Simulation summary

DFT-LDA gives the (010) surface of Ga2Al3P2As3 (space group Cm) (5.9 Å film) an IP of 5.43 eV. DFT-LDA predicts that a nanosheet of trigonal SnGe₂S₃Se₃ (space group P31m, no. 157) (1L) (remark: doubtful) has an IP of 5.95 eV. DFT-LDA predicts that the (001) surface of Hf3TiO8 (space group Immm) (10.0 Å film) has an IP of 7.14 eV. r²SCAN+rVV10 gives α-Sn (110) (space group Fd3̄m, no. 227) (H-terminated 11.7 Å slab) an IP of 4.65 eV. SCAN predicts that a nanosheet of rhombohedral GaTe (space group R3m, no. 160) (2-layer slab) (remark: doubtful) has an IP of 5.07 eV. When GaTe (C2/m) is measured, the ionisation energy is 4.95 eV. PBEsol+D3 gives orthorhombic Na₂MgCl₄ (100) (space group Pbam, no. 55) (film 13.7 angstroms in thickness) an IP of 6.48 eV. r²SCAN+D4 predicts that a nanosheet of monoclinic BiSbSeTe₂ (space group C2/m, no. 12) (2-layer slab) has an IP of 5.00 eV. DFT (PBEsol) gives a (110) film of Na2Se (about 10 Å thick, with Li for the outermost Na) an IP of 5.27 eV. DFT (PBE) predicts that orthorhombic TiSiO₄ (010) (space group Cmmm, no. 65) (film 6.4 angstroms in thickness) has an IP of 7.73 eV. DFT (PBE) gives the (001) surface of SiSn (space group Pmma) (18.3 Å film, hydrogen-capped) an IP of 4.25 eV. DFT (PBE) gives orthorhombic SnSiO₄ (010) (space group Cmmm, no. 65) (film 16.1 angstroms in thickness) an IP of 7.09 eV. DFT-LDA gives chalcopyrite CuGaSe₂ (110) (film 5.9 angstroms in thickness) an IP of 5.49 eV. DFT (PBEsol) predicts that orthorhombic BiSeI (010) (space group Pnma, no. 62) (film 4.2 angstroms in thickness) has an IP of 6.02 eV. Experimentally, BiSeI (Pnma) has an ionisation energy of 6.3 eV (approximate; BiOI contamination observed on sample surface). optB88-vdW predicts that orthorhombic Ga₂AlAs₃ (010) (space group Imm2, no. 44) (film 6.0 angstroms in thickness) has an IP of 5.40 eV. DFT (PBEsol) predicts that a (0001) slab of Si₃N₄ (thickness ≈ 7 Å, As substituted for the outermost N) has an IP of 5.36 eV. HSE06 hybrid DFT predicts that the v_S⁰ defect in a sheet of WSSe (36-atom host supercell) (remark: doubtful) has an IP of 5.42 eV. DFT (PBEsol) gives rhombohedral LiCoOSe (112̄0) (space group R3m, no. 160) (film 9.4 angstroms in thickness) an IP of 4.62 eV. HSE06@PBE predicts that a sheet of InSb3Se3Te3 (remark: doubtful) has an IP of 5.45 eV. PBEsol+U gives ilmenite NiTiO₃ (0001) (film 9.2 angstroms in thickness) an IP of 5.63 eV. PBE0@PBE gives trigonal Mg₃SSe₂ (112̄0) (space group P3m1, no. 156) (film 8.3 angstroms in thickness) an IP of 7.29 eV. DFT (PBE) gives tetragonal YPbPSe (110) (space group P4/mmm, no. 123) (film 5.9 angstroms in thickness) an IP of 3.49 eV. HSE06@PBE gives zincblende GaAs (110) (film 14.3 angstroms in thickness) an IP of 5.26 eV. When the (110) surface of GaAs (F-43m) is measured, the ionisation energy is 5.47 eV ((110) face). PBE0@PBE predicts that the (110) surface of MgCdSe2 (space group I-42d) (12.7 Å film) has an IP of 7.02 eV. HSE06 hybrid DFT gives a sheet of W3S4Se2 (space group Cm) (2 layers) (remark: doubtful) an IP of 5.98 eV.